Computed values

When Li3OI [Cmcm] is calculated with r2SCAN+D4, the volume per atom is 16.3 Å^3/atom.
We ran r²SCAN on lithium metagermanate [C2/m] and found that its volume per atom is 8.4 Å^3/atom. Experimentally, Li2GeO3 (Cmc21) has a volume of 10.66 Å³/atom (diffraction).
We ran r²SCAN on Cu3I2Cl [C2/m] and found that its volume per atom is 26.1 Å^3/atom.
When ScGa5(BO3)6 [C2] is calculated with r²SCAN, the volume per atom is 8.8 Å^3/atom.
When RhHg2 [P4/mmm] is calculated with GGA-PBE, the volume per atom is 22.0 Å^3/atom. In the lab, RhHg2 (P4/mmm) shows a volume of 20.70 Å³/atom (diffraction).
When double perovskite barium yttrium tantalate [Fm-3m] is calculated with r²SCAN, the volume per atom is 15.1 Å^3/atom.
We ran r²SCAN on CdGeS3 [Cc] and found that its volume per atom is 23.2 Å^3/atom.
We ran r2SCAN+D4 on ZnSbO2Br [Cmcm] and found that its volume per atom is 22.4 Å^3/atom.
We ran BEEF-vdW on Li4Mg3O5 [R-3m] and found that its volume per atom is 9.0 Å^3/atom.
When eta2-CuAl [C2/m] is calculated with r²SCAN, the volume per atom is 13.7 Å^3/atom. Measurements on CuAl (C2/m) find a volume of 14.03 Å³/atom (diffraction).
When KAg3SnS4 [I222] is calculated with r²SCAN, the volume per atom is 22.9 Å^3/atom.
When LaBS3 [Pna21] is calculated with r²SCAN, the volume per atom is 21.3 Å^3/atom.
When RbYTe2 [P63/mmc] is calculated with r2SCAN+rVV10, the volume per atom is 36.9 Å^3/atom.
When Zr4Al3C6 [R3m] is calculated with r²SCAN, the volume per atom is 12.7 Å^3/atom.
When TmRhS3 [R-3] is calculated with r²SCAN, the volume per atom is 20.0 Å^3/atom.
We ran r²SCAN on ZrTa4C5 [I4/m] and found that its volume per atom is 11.4 Å^3/atom.